{"compound": "cubic GaV4S8", "space_group": "F-43m", "method": "r2SCAN+rVV10", "local spin moment on V [μ_B]": 1.15, "observed": "GaV4S8 (R3m): ordered moment 0.3 μB (for V, the larger of two sites' moments, at 1.5 K, by neutron diffraction, on a powder)"}
{"compound": "hexagonal InGaO3", "method": "BLYP", "cell parameter a [Å]": 3.394, "unit-cell edge length c [Å]": 12.354, "observed": "a = 3.31, c = 12.039 Å (database record of J. Inorg. Nucl. Chem. 30)"}
{"compound": "NiAs-type PtSn", "method": "GGA-PBE", "unit-cell edge length c [Å]": 5.510, "observed": "a = 4.104, c = 5.436 Å (NiAs type, 298 K)"}
{"compound": "orthorhombic PbBi2S4", "space_group": "Pnma", "method": "GGA-PBE", "remark": "it relaxed far from the starting structure", "B_0 [GPa]": 32, "observed": "bulk modulus 51 GPa (galenobismutite, single crystal, third-order Birch-Murnaghan fit to 20.9 GPa, X-ray diffraction under pressure)"}
{"compound": "Cs2HgSn3Se8", "space_group": "P212121", "method": "r2SCAN+rVV10, corrected for spin-orbit coupling", "formation enthalpy [eV per atom]": -0.7}
{"compound": "θ-CuAl2", "space_group": "I4/mcm", "method": "r2SCAN+D3", "B_0 [GPa]": 120, "observed": "bulk modulus 117 GPa (powder, equation of state fit)"}
{"compound": "CoPt3", "space_group": "Pm-3m", "method": "LAK", "B_0 [GPa]": 193}
{"compound": "β-NiGa", "method": "revTPSS", "formation enthalpy [eV per atom]": -0.4, "observed": "formation enthalpy -91 kJ/mol (B2)"}
{"compound": "zinc-blende BP", "space_group": "F-43m", "method": "GGA-PBE", "remark": "without LO-TO splitting", "maximum zone-center phonon frequency (no LO-TO splitting) [cm^-1]": 800, "observed": "highest zone-centre phonon 794 cm⁻¹ (zinc blende, 300 K, Raman scattering)"}
{"compound": "tetragonal ThOSe (thorium oxyselenide)", "space_group": "P4/nmm", "method": "r2SCAN+rVV10", "formation enthalpy [eV per atom]": -3.3}
{"compound": "Fe2CoGa", "space_group": "F-43m", "method": "PBE0", "local spin moment on Fe [μ_B]": 3.24, "local spin moment on Co [μ_B]": 1.90}
{"compound": "hexagonal Re2C", "space_group": "P6_3/mmc", "method": "vdW-DF-cx", "C33 [GPa]": 980, "C44 [GPa]": 266, "C66 [GPa]": 259}
{"compound": "calcite-type FeBO3", "space_group": "R-3c", "system": "on the r2SCAN+U structure", "method": "r2SCAN+DMFT at 600 K, paramagnetic", "computed bandgap energy [eV]": 3.8}
{"compound": "phenakite-type lithium molybdate", "method": "revPBE+D3", "ε_s": 5, "observed": "static permittivity 5.5 (ceramic, at microwave frequency)"}
{"compound": "Mn2Mo3O8", "space_group": "P63mc", "method": "optB88-vdW", "local spin moment on Mn [μ_B]": 3.90, "local spin moment on Mo [μ_B]": 0.01, "observed": "ordered moment 4.3 μB (for Mn, 4.2 K, neutron powder diffraction)"}
{"compound": "wolframite-type magnesium tungstate", "space_group": "P2/c", "method": "r2SCAN+D4", "remark": "the highest of several in any direction", "LO(Γ) frequency [cm^-1]": 928}